Hartree-Fock predicts that Sr2Li2BiSbTe6 (space group #6) (1 + 1 superlattice) has a calculated band gap of 6.00 eV.

r2SCAN meta-GGA gives Zn2CrWN4 (space group #156) (2 + 2 superlattice) a calculated band gap of 0.00 eV.

HSE06+D3 gives AlSbGa2Se4Te2 (space group #160) (1 + 1 superlattice) a calculated band gap of 0.48 eV.

HSE03 predicts that a 2D sheet of InSb2Se has a calculated band gap of 0.00 eV.

HSE06 hybrid DFT gives PbSeS (space group #18) (2 + 2 superlattice) a calculated band gap of 1.05 eV.

r2SCAN meta-GGA predicts that Hf2NiCu3AlGa (space group #156) (3 + 3 superlattice) has a calculated band gap of 0.00 eV.

HSE06 hybrid DFT predicts that Ru2P2SeS (space group #2) (4 + 4 superlattice) has a calculated band gap of 1.08 eV.

rVV10 gives TaNbS4 (space group #160) (1 + 1 superlattice) a calculated band gap of 0.00 eV.

HSE06 hybrid DFT predicts that 1T-lithium titanium disulfide has a calculated band gap of 0.00 eV.

optB88-vdW gives Ni3Pd3Sn2 (space group #25) (1 + 1 superlattice) a calculated band gap of 0.00 eV.

GW (G₀W₀@r2SCAN) gives ZrSnO4 (space group #115) (1 + 1 superlattice) a calculated band gap of 3.51 eV.

r2SCAN meta-GGA predicts that hexagonal close-packed aluminium has a calculated band gap of 0.00 eV. In experiments on Al (Fm-3m), the band gap is 0 eV (a metal, no gap).

sX-LDA predicts that a 2D sheet of SnAt2 (two layers, turned 180°, At over Sn) has a calculated band gap of 1.89 eV.

HISS+SOC predicts that Sr2AlInBi4 (space group #51) (2 + 2 superlattice) has a calculated band gap of 0.00 eV.

GW (G₀W₀@r2SCAN) gives ZnHg2TeSe2 (space group #36) a calculated band gap of 0.41 eV.

DFT-LDA predicts that BiTaO4 (bismuth orthotantalate) (space group #141) has a calculated band gap of 2.77 eV. In the lab, BiTaO4 (P-1) shows a band gap of 2.77 eV (powder, UV-visible diffuse reflectance).